Simulation summary

crystal, symmetry, case, method, result, observed
ordered Hf0.25Zr0.25Ti0.5GeSi, "C222, No. 21", +1.5% strain applied along the [010] axis, DFT (LDA), mean density of states in a window of roughly ±0.4 eV centred on EF 0.381 states/eV per atom, -
HSnPO3, -, "sheet, +1.5% uniaxial strain in its plane, at right angles to a shortest lattice vector", HSE06@PBE, calculated min. direct gap 5.334 eV, -
hcp yttrium, "P63/mmc, No. 194", ε_biax = +1.2% in the (0001) plane, MEAM (force field), V/N 33.7 Å3/atom, unstrained Y (P63/mmc): volume 33.79 Å³/atom (diffraction)
wurtzite gallium antimonide, "P63mc, No. 186", -, DFT (PBEsol), lowest zone-center optical phonon frequency (negative if imaginary) 35.00 cm^-1, -